InS (indium sulfide) (R3m, No. 160) (on the lattice of InSe) was studied in HSE06@PBE, where its computed band gap equals 0.9 eV. In experiments on unstrained InS (Pnnm), the band gap is 1.9 eV (single crystal, 300 K, optical measurements).
NaH (sodium hydride) (Fm-3m, No. 225) (-2.4% uniaxial strain along [001]) was studied in PBE+D3(BJ), where its computed E$_g$^dir equals 4.801 eV.
WMo$_5$ intermetallic (P2/m, No. 10) (-1.5% uniaxial strain along [100], other dimensions held) was studied in PBEsol, where its DOS within ~0.2 eV of E$_F$ equals 0.588 states/eV per atom and its longitudinal stress in uniaxial tension (+) or compression (−) equals -6.809 GPa.
ordered WSe$_{1.5}$Te$_{0.5}$ (P-3m1, No. 164) was studied in rVV10, where its average volume per atom equals 23 A^3/atom.
Within MS2, MgPdGa$_6$ intermetallic (P4/mmm, No. 123) is found to have an average volume per atom of 18 A^3/atom.
Within MACE-MPA-0 (machine-learned potential), PbSn3O8 (Cmmm) (remark: without LO-TO splitting) is found to have a highest phonon wavenumber at q = 0 (without LO–TO splitting) of 671 1/cm.
Within PBE, Ag$_5$CuSn$_2$ intermetallic (Pmm2, No. 25) (-1% biaxial strain in the (100) plane) is found to have a DOS within ~0.2 eV of E$_F$ of 0.289 states/eV per atom and a direction-averaged in-plane stress σ$_{ip}$ (positive for tension) of -0.971 GPa.
SrNbNi$_2$Ga$_2$ intermetallic (Imm2, No. 44) (at 0.5 GPa) was studied in PBE, where its DOS within ~0.2 eV of E$_F$ equals 0.688 states/eV per atom.
ordered Ba$_3$Si$_{0.5}$Ge$_{0.5}$O$_5$ (I-42m, No. 121) was studied in GLLB-SC (remark: doubtful), where its orientationally averaged effective hole mass (harmonic average) equals 1.297 m_0.
Within PBEsol, YSc2InAs4 (I4/mmm) is found to have a formation energy per atom of -1.0 eV per atom.
PbSi$_{11}$ (lead silicide) (P3m1, No. 156) was studied in PBEsol, where its c$_{44}$ equals 37.13 GPa, its Hill-averaged Poisson ratio equals 0.286, its longitudinal wave speed c$_L$ in a polycrystal equals 6.429 km/s, its transverse wave speed c$_T$ in a polycrystalline solid equals 3.522 km/s and its Debye temperature derived from elastic moduli equals 421.9 K.
Within PBEsol, InGaAl2P4 (P3m1) (+3% biaxial strain in the (0001) plane, other dimensions held) is found to have a mean nearest-neighbor separation of 2.417 Å, a min. Al–1NN distance of 2.386 Å and a first-shell Al bond distance (max.) of 2.446 Å.
Within PBE, InAl$_2$N$_3$ (indium aluminum nitride) (P3m1, No. 156) is found to have a computed E$_g$^dir of 1.103 eV.
ordered Cd$_{0.5}$Hg$_{0.5}$S$_{0.5}$Te$_{0.5}$ (P2, No. 3) (+3% biaxial strain in the (100) plane) was studied in PBE, where its orientationally averaged effective hole mass (harmonic average) equals 0.818 m_0, its strain-induced change in total energy equals 8.379 meV per atom and its direction-averaged in-plane stress σ$_{ip}$ (positive for tension) equals 1.569 GPa.
alpha-Hf was studied in PBEsol (remark: doubtful), where its average volume per atom equals 22 A^3/atom. Experiment gives it a volume of 22.38 Å³/atom (diffraction).
Within r²SCAN, CaLaTi$_2$O$_6$ (calcium lanthanum titanium oxide) (Fm-3m, No. 225) is found to have a formation energy per atom of -3.5 eV per atom.
GaAl2B3N6 (Amm2) (at 1 GPa) was studied in PBE+D3(BJ), where its computed band gap equals 1.8 eV.
Within MACE-MPA-0 (machine-learned potential), hcp Mg (-3.6% biaxial strain in the (11-20) plane, other dimensions held) is found to have a strain-induced change in total energy of 18.46 meV per atom and a direction-averaged in-plane stress σ$_{ip}$ (positive for tension) of -3.966 GPa.
ordered GaTe$_{0.25}$Se$_{0.5}$S$_{0.25}$ (P3m1, No. 156) (-2.4% biaxial strain in the (0001) plane) was studied in HSE06@PBE, where its computed band gap equals 1.1 eV.
Within PBEsol, ordered Hf$_{0.5}$Ti$_{0.5}$Ni$_3$ (P-6m2, No. 187) is found to have an average volume per atom of 12 A^3/atom.
Within r2SCAN+rVV10, ThNi$_2$ intermetallic (Fd-3m, No. 227) is found to have an average volume per atom of 16 A^3/atom. In experiments on ThNi2 (P6/mmm), the volume is 17.34 Å³/atom (diffraction).
CdNb$_2$Se$_6$ (cadmium niobium selenide) (P4$_2$/mnm, No. 136) was studied in SevenNet-0 (machine-learned potential), where its average volume per atom equals 26 A^3/atom.
Within PET-MAD-S 1.6 (machine-learned potential), AuBe intermetallic (Pm-3m, No. 221) is found to have an average volume per atom of 13 A^3/atom. Measurements on AuBe (P213) find a volume of 12.71 Å³/atom (diffraction).
Sn$_3$N$_4$ (tin nitride) (I-43d, No. 220) was studied in PBEsol+D3 (remark: without LO-TO splitting), where its highest phonon wavenumber at q = 0 (without LO–TO splitting) equals 666 1/cm.